Benchmark for 9R-BaRuO3

Lattice constant a. Experiment gives 5.747 Å (9R). Calculations give 5.845 Å with revPBE, 5.798 Å with rVV10, 5.754 Å with DFT (r2SCAN), 5.764 Å with SCAN, 5.735 Å with revTPSS, 5.747 Å with r2SCAN+D3, 5.758 Å with MS2, 5.847 Å with LAK, 5.689 Å with DFT (PBEsol), 5.748 Å with r2SCANh, 5.63 Å with DFT (LDA), 5.824 Å with BEEF-vdW, 5.739 Å with PBE+D3 and 5.79 Å with DFT (PBE).

Lattice constant c. In the lab it is 21.602 Å (9R), 21.578 Å (9-layer polytype, synchrotron X-ray powder diffraction), 21.6 Å (9R, ceramic) and 21.621 Å (diffraction). Calculations give 21.72 Å with revPBE+D3, 21.59 Å with r2SCANh, 22.04 Å with revPBE, 21.84 Å with DFT (PBE), 21.31 Å with HSEsol, 21.65 Å with revTPSS, 21.9 Å with LAK, 21.69 Å with PBE+D3, 21.64 Å with rev-vdW-DF2, 21.51 Å with DFT (PBEsol), 21.99 Å with BEEF-vdW, 21.3 Å with DFT (LDA), 21.47 Å with r2SCAN+rVV10 and 21.55 Å with DFT (r2SCAN).

Highest zone-center phonon (calculated without LO-TO splitting). In the lab it is 625 cm⁻¹ (9-layer polytype, single crystal, 300 K, Raman scattering). Calculations give 616 cm⁻¹ with LAK, 645.3 cm⁻¹ with DFT (r2SCAN), 615 cm⁻¹ with DFT (PBE), 670 cm⁻¹ with vdW-DF-cx, 632 cm⁻¹ with PBE+D3, 671.4 cm⁻¹ with DFT (PBEsol), 672 cm⁻¹ with PBEsol, harmonic, on the crystal relaxed again in that, 624 cm⁻¹ with revPBE+D3, 716 cm⁻¹ with DFT (LDA), 587 cm⁻¹ with PET-OMat, harmonic, on a structure that the potential relaxed and DFT didn't, 643 cm⁻¹ with r2SCAN+rVV10, 642 cm⁻¹ with r2SCAN+D4, 677 cm⁻¹ with r2SCANh and 640 cm⁻¹ with r2SCAN, harmonic.

Volume. Experiment gives 13.78 Å³/atom (diffraction). Calculations give 13.85 Å³/atom with optB88-vdW, 13.4 Å³/atom with DFT (PBEsol), 13.73 Å³/atom with r2SCANh, 13.7 Å³/atom with rev-vdW-DF2, 13.71 Å³/atom with MS2, 13.86 Å³/atom with r2SCAN0, 14.09 Å³/atom with DFT (PBE), 13.81 Å³/atom with DFT (r2SCAN), 13.54 Å³/atom with hybrid DFT (HSE06), 13.03 Å³/atom with DFT (LDA), 13.7 Å³/atom with revTPSS, 13.92 Å³/atom with PBE0, 13.66 Å³/atom with optB86b-vdW and 14.2 Å³/atom with PET-OMat-S (machine-learned potential).